First-principles data

## tetragonal perovskite PbTiO3
rev-vdW-DF2 results
hole mass (harmonic mean over directions): 0.491 m_e

## marcasite FeTe2 in #58
PW91 results
remark: doubtful: so small a gap may close between the k-points
calculated band gap: 0.08 eV
observed: band gap 0.92 eV (marcasite, polycrystal, thermal gap, from data above 600 K)

## tetragonal PtAl2 in #140
r²SCAN results
density of states within about 0.2 eV of the Fermi level: 0.369 states/eV per atom

## rhombohedral Zr3Mo3Si2 in #155, biaxially strained by +1% in the (0001) plane
GGA-PBEsol results
density of states within about 0.2 eV of the Fermi level: 1.040 states/eV per atom
energy relative to the unstrained cell: 2.634 meV/atom
mean in-plane stress, positive in tension: 2.721 GPa

## In2Ga2Sb3P in R3m, -1% biaxial strain in the (0001) plane
GGA-PBE results
volume: 30.4 Å³ per atom

## hexagonal CuGa2SiN4 in #187, (0001) in-plane biaxial strain of +2.25%, no out-of-plane cell relaxation
GGA-PBEsol results
mean distance to the nearest neighbour: 1.925 Å
shortest distance from N to its first shell of neighbours: 1.883 Å
longest distance from N to its first shell of neighbours: 1.974 Å

## MgNi2-type TiCo2, uniaxial [0001] strain of +2%
SevenNet-l3i5 (machine-learned potential) results
volume: 12.4 Å³ per atom
observed: unstrained TiCo2 (Fd-3m): volume 12.55 Å³/atom (diffraction)

## delta-Pd2Al3 in P-3m1
rSCAN results
volume: 15.9 Å³ per atom

## tetragonal TiWO5 in #107
GGA-PBE results
remark: doubtful
mean electron effective mass: 0.37 electron masses

## rock-salt YN in Fm-3m, -4.5% uniaxial strain along [110]
GGA-PBEsol results
density: 6.133 g/cm³
mean distance to the nearest neighbour: 2.389 Å
shortest distance from N to its first shell of neighbours: 2.389 Å
longest distance from N to its first shell of neighbours: 2.446 Å
mean transverse strain: 0.940 %
observed: unstrained YN (cubic, Fm-3m): density 5.9 g/cm³ (theoretical (fully dense) density)

## Rb2PtCl4 in P4/mmm
GGA-PBE results
volume: 34.7 Å³ per atom

## cubic Ge2HfTiO6 in #225, at the lattice parameters of Sn2HfTiO6
DFT-LDA results
mean electron effective mass: 0.28 electron masses